Computed values

With PBE, we obtain for the (010) Ga-I surface (7.6 Å thick film) a calculated electronic band gap of 0.00 eV. In experiments on bulk Ga (Cmce), the band gap is 0 eV (a metal, no gap). With PBE+D3(BJ), we obtain for the (001) MgO5Sn2 surface (Cmcm, #63) (5.1 Å thick film) a calculated electronic band gap of 0.17 eV.